DFT-PBEsol run on CuBSi (space group P63/mmc) finished: volume = 11.6 Å³ per atom
PET-OMat-S (machine-learned potential) run on B27 TiSi, under biaxial strain of +2.4% in the (001) plane finished: volume = 15.5 Å³ per atom
DFT-PBE run on NaBiO2 (space group R-3m) finished: volume = 15.6 Å³ per atom [experiment: NaBiO2 (C2/c): volume = 15.60 Å³/atom (diffraction)]
DFT-PBEsol run on MnNiAsBr (space group P3m1), at p = 4 GPa finished: volume = 16.0 Å³ per atom
rVV10 run on CuSb2GaSe5 (space group P3m1) finished: volume = 24.1 Å³ per atom
DFT-PBE run on B1 ScSb finished: volume = 25.5 Å³ per atom [experiment: volume = 25.05 Å³/atom (diffraction)]
PET-OMat-S (machine-learned potential) run on Zr4VN5 (space group R-3m) finished: volume = 11.5 Å³ per atom
SevenNet-l3i5 (machine-learned potential) run on Hf2Zr3O10 (space group I4/mmm), +2.25% biaxial strain in the (001) plane finished: volume = 11.6 Å³ per atom
DFT-PBEsol run on MoWAl2N4 (space group P3m1), under uniaxial strain of +1.5% in the [0001] direction finished: volume = 11.1 Å³ per atom
AM05 run on InN finished: volume = 15.5 Å³ per atom [experiment: volume = 15.39 Å³/atom (diffraction)]
DFT-PBEsol run on MgAg2In (space group Fm-3m) finished: volume = 18.3 Å³ per atom
DFT (LDA) run on CoPdTe4 (space group P2/m), under biaxial strain of -2.4% in the (001) plane finished: volume = 21.6 Å³ per atom